DFT results

Crystal & Symmetry & Functional & Remark & Result & experimental value \\
\hline
tungsten mononitride (WN) & Pnma & MACE-MPA-0 (machine-learned potential) & doubtful & volume 9.9 Å³ per atom & WN (P-6m2): volume 10.23 Å³/atom (diffraction) \\
Mn-Fe-Pt-Pd compound Mn4FePtPd4 & P4mm & AM05 & not the ground state; doubtful: it includes the strain energy of another functional's geometry & E_f -0.03 eV atom⁻¹ & - \\